Simulation summary

Ag2CuMnO4 in C2/m; PBE; net magnetization 0.00 μB/atom
NaLi4Pt2Bi2 in P3m1; r2SCAN; ρ 8.81 g/cm3; cohesive energy (E_coh) 3.08 eV per atom; DOS at E_F 0.186 per eV per atom
Rh2Au6Ga3 in I4/mmm; r2SCAN; mean atomic volume 15.9 Å³/atom
CaAgBi in P63mc; r²SCAN+rVV10; net magnetization 0.00 μB/atom
MnIn3P4 in I-42m; r2SCAN; ΔH_f -0.30 eV per atom
ZnFeSn2O6 in P1; r²SCAN+U; mean atomic volume 11.6 Å³/atom
S2O3Br3 in C2; r²SCAN+D4; ΔH_f -0.48 eV per atom
Cs2SiH2Br4 in I4/mmm; r²SCAN+rVV10; ΔH_f -1.14 eV per atom
CuAlP2Se6 in R3; HSE06; calculated energy band gap 2.37 eV
beta-tetraphosphorus pentasulfide; r²SCAN+D4; ΔH_f -0.18 eV per atom; vs expt.: P4S5 (P21): formation enthalpy -72.8 kcal/mol (298 K)
BeB2O4 in C2/c; r²SCAN+rVV10; mean atomic volume 9.1 Å³/atom
Ag2ZrCl6 in P-31c; r2SCAN; ε_∞ (r2SCAN) 4.04
Ba2HgO2I2 in C2/m; HSE06; calculated direct gap E_g^dir 4.62 eV
HfTiO4 in Pnc2; r2SCAN; net magnetization 0.00 μB/atom
NaBaFe2O6 in P4/mmm, compare: mixture; PBEsol against the same mixture; E(compound) − E(competing-phase mixture) in PBEsol 138 meV per atom
Ni7O8 in P4/mmm; r²SCAN+U+rVV10; max. atomic moment 1.66 Bohr magnetons; J_s 0.00 T; magnitude of the spin polarization at the Fermi level 0.0 %; FM stabilisation energy against the most favourable competing order -49 meV per magnetic atom
LiB in C2/m; r2SCAN; mean atomic volume 10.5 Å³/atom
ScTiAsSe2 in R3m; HSE06; E_g (HSE06) 0.00 eV
ThCoGa in P-62m, without spin polarization; r2SCAN; shear modulus of elasticity 46 GPa; Young's modulus E 123 GPa
Bi4Pt3Se3 in P31m; a Pourbaix diagram (r²SCAN+rVV10, with tabulated energies of ions and oxides); highest atomic fraction in aqueous or gaseous species (excluding O and H atoms) at pH 7 over the potential range −0.7 to 0.7 V 30 %; volume of oxygen-bearing solid products relative to the original volume at the maximum Pourbaix decomposition energy (pH 7, −0.7 to 0.7 V) 0.0; largest thermodynamic driving force for aqueous decomposition at pH 7 over the −0.7 to 0.7 V potential window 0.64 eV per atom
aluminum phosphate in Cm; PBE; ρ 1.77 g/cm3; cohesive energy (E_coh) 5.83 eV per atom; vs expt.: AlPO4 (berlinite, P3121): density 2.64 g/cm³ (natural crystal)
EuIn2 in P-6m2; PBE; net magnetization 2.40 μB/atom
Zr5FeSb3 in P6_3/mcm; r2SCAN; max. atomic moment 2.42 Bohr magnetons; J_s 0.00 T; magnitude of the spin polarization at the Fermi level 0.0 %; FM stabilisation energy against the most favourable competing order -10 meV per magnetic atom
Sr2TaO3(BO3) in P2_1; r2SCAN; ρ 5.71 g/cm3; energy relative to competing phases 7 meV per atom; cohesive energy (E_coh) 6.67 eV per atom
Ti5S8 in C2/m; r2SCAN; net magnetization 0.00 μB/atom
Rb2HfAs2 in Ibam; PBE; ρ 4.44 g/cm3; cohesive energy (E_coh) 3.44 eV per atom
GdLuFe4 in R-3m; r2SCAN; max. atomic moment 7.58 Bohr magnetons; J_s 0.05 T; magnitude of the spin polarization at the Fermi level 66 %; FM stabilisation energy against the most favourable competing order -121 meV per magnetic atom
cubic Na3Sb in Fm-3m; AFQMC on the volume (against r²SCAN+rVV10); auxiliary-field quantum Monte Carlo correction to the volume 0.5 %
gadolinium monochloride in P-3m1; r²SCAN+rVV10; ρ 5.67 g/cm3; energy relative to competing phases -2 meV per atom; cohesive energy (E_coh) 4.63 eV per atom; DOS at E_F 0.21 per eV per atom
YCuTe2 in P3m1; r2SCAN; net magnetization 0.00 μB/atom
Ti3Fe3Ge2Si in P-62m; r2SCAN; max. atomic moment 2.10 Bohr magnetons; magnitude of the spin polarization at the Fermi level 28 %
LiCrBr3 in R3c; r²SCAN+rVV10; calculated energy band gap 0.00 eV